According to DFT (PBEsol), Ti2Mn2Co2AlGe [P-4m2, tetragonal] has an average DOS within approximately ±0.2 eV of the Fermi level of 1.010 states/eV per atom, a spin polarization near the Fermi level of -55.94 % and a highest spin magnetic moment among all atomic sites of 0.356 Bohr magnetons.
At the DFT-LDA level, Sc2Ag2Cu2MgIn [P-4m2, tetragonal] shows an average DOS within approximately ±0.2 eV of the Fermi level of 0.537 states/eV per atom.
At the HSE06 hybrid DFT level, In3BP2Sb2 [Pm, monoclinic] shows an average DOS within approximately ±0.2 eV of the Fermi level of 0.281 states/eV per atom.
At the mBEEF level, ordered Nb3Al0.5In0.5 [Pm-3, cubic] shows an average DOS within approximately ±0.2 eV of the Fermi level of 1.267 states/eV per atom.
At the r2SCAN meta-GGA level, AlB2-type CrB2 [P6/mmm, hexagonal] shows an average DOS within approximately ±0.2 eV of the Fermi level of 0.399 states/eV per atom, an average electron speed at the Fermi level of 3.265 10⁵ m/s, a spin polarization near the Fermi level of 68.18 %, a Hill-averaged shear modulus GH of 196.5 GPa, an aggregate Young's modulus Y (VRH) of 465.2 GPa and a C11 of 604.3 GPa. Experimentally, CrB2 (P6/mmm) has a shear modulus of 175 GPa (single crystal, 300 K, rectangular parallelepiped resonance), a Young's modulus of 540 GPa and a C11 of 583.7 GPa (single crystal, 300 K, rectangular parallelepiped resonance).
According to DFT (PBEsol), Pb2CSn [Ama2, orthorhombic] has an average DOS within approximately ±0.2 eV of the Fermi level of 0.344 states/eV per atom.
According to HSE06 hybrid DFT, Cu2Sb-type MnAlGe ((001) in-plane biaxial strain of -2.25%) has an average DOS within approximately ±0.2 eV of the Fermi level of 0.349 states/eV per atom, a spin polarization near the Fermi level of -22.32 % and a highest spin magnetic moment among all atomic sites of 3.182 Bohr magnetons. Experiment gives unstrained MnAlGe (Cu2Sb type, P4/nmm) an ordered moment of 1.7 μB (for Mn, M(I) site).
At the r2SCAN meta-GGA level, IrCuZnGa [I-4m2] (+1.2% biaxial strain in the (001) plane) shows an average DOS within approximately ±0.2 eV of the Fermi level of 0.310 states/eV per atom, an average electron speed at the Fermi level of 7.505 10⁵ m/s, an elastic strain energy of 1.630 meV/atom and a ⟨σ∥⟩ (tension positive) of 1.550 GPa.
At the PBEsol+SOC level, Ti2FeN [P63/mmc, hexagonal] (at the lattice parameters of Hf2FeN) shows an average DOS within approximately ±0.2 eV of the Fermi level of 1.013 states/eV per atom, a highest spin magnetic moment among all atomic sites of 2.085 Bohr magnetons and a maximum magnitude of the site-projected orbital moment of 0.080 Bohr magnetons.
At the DFT (PBEsol) level, Ti2Ta2N3 [I4/mmm, tetragonal] (at the lattice parameters of Ti2W2N3) shows an average DOS within approximately ±0.2 eV of the Fermi level of 0.467 states/eV per atom.
According to DFT (PBEsol), Lu3PdNi2 [P4/mmm] (+2% biaxial strain in the (100) plane) has an average DOS within approximately ±0.2 eV of the Fermi level of 0.631 states/eV per atom, an elastic strain energy of 7.612 meV/atom and a ⟨σ∥⟩ (tension positive) of 3.575 GPa.
At the vdW-DF3-opt1 level, Sc2S [P-3m1, trigonal] shows an average DOS within approximately ±0.2 eV of the Fermi level of 0.960 states/eV per atom.
At the SOGGA level, Ti3Cu4 [I4/mmm, tetragonal] (ε_[110] = +1.5%, uniaxial) shows an average DOS within approximately ±0.2 eV of the Fermi level of 0.548 states/eV per atom, a spin polarization near the Fermi level of 4.08 % and a highest spin magnetic moment among all atomic sites of 0.233 Bohr magnetons. Experimentally, unstrained Ti3Cu4 (I4/mmm) has an ordered moment of 0.17 μB (single crystal, for Ti, 5 K, single-crystal neutron diffraction).
At the DFT-LDA level, W3Nb [Cmcm, orthorhombic] (remark: doubtful) shows an average DOS within approximately ±0.2 eV of the Fermi level of 0.366 states/eV per atom.
At the r2SCAN meta-GGA level, ScS4 [P4/mcc, tetragonal] (remark: doubtful) shows an average DOS within approximately ±0.2 eV of the Fermi level of 0.275 states/eV per atom.
According to DFT (PBEsol), Li4Pd2GaAl [P-6m2, hexagonal] has an average DOS within approximately ±0.2 eV of the Fermi level of 0.410 states/eV per atom.
According to DFT (PBEsol), ScNi4Zn [F-43m, cubic] ((001) in-plane biaxial strain of -0.75%) has an average DOS within approximately ±0.2 eV of the Fermi level of 0.630 states/eV per atom, an elastic strain energy of 1.126 meV/atom and a ⟨σ∥⟩ (tension positive) of -1.995 GPa.
According to TM, TlInSe [C2/m, monoclinic] ((001) in-plane biaxial strain of +1.5%) has an average DOS within approximately ±0.2 eV of the Fermi level of 0.200 states/eV per atom.
According to DFT-LDA, MnRu [Pm-3m, cubic] has an average DOS within approximately ±0.2 eV of the Fermi level of 0.721 states/eV per atom, an average electron speed at the Fermi level of 4.616 10⁵ m/s, a spin polarization near the Fermi level of 64.93 % and a highest spin magnetic moment among all atomic sites of 2.767 Bohr magnetons.
According to HSE06 hybrid DFT, Zr2RhNiCu2In2 [P-4m2] has an average DOS within approximately ±0.2 eV of the Fermi level of 0.472 states/eV per atom.
According to HSE03, SrMoS3 [Pm-3m, cubic] (under an applied pressure of 6 GPa) has an average DOS within approximately ±0.2 eV of the Fermi level of 0.424 states/eV per atom.
According to TASK, MoSe3 [Imma, orthorhombic] has an average DOS within approximately ±0.2 eV of the Fermi level of 0.641 states/eV per atom.
At the MN12-L level, Ni3Ga [I4/mmm, tetragonal] shows an average DOS within approximately ±0.2 eV of the Fermi level of 1.348 states/eV per atom and an average electron speed at the Fermi level of 1.817 10⁵ m/s.
According to r2SCAN meta-GGA, Co3CuAl2 [P3m1, trigonal] (under an applied pressure of 3 GPa) has an average DOS within approximately ±0.2 eV of the Fermi level of 0.478 states/eV per atom, a spin polarization near the Fermi level of -28.87 % and a highest spin magnetic moment among all atomic sites of 1.719 Bohr magnetons.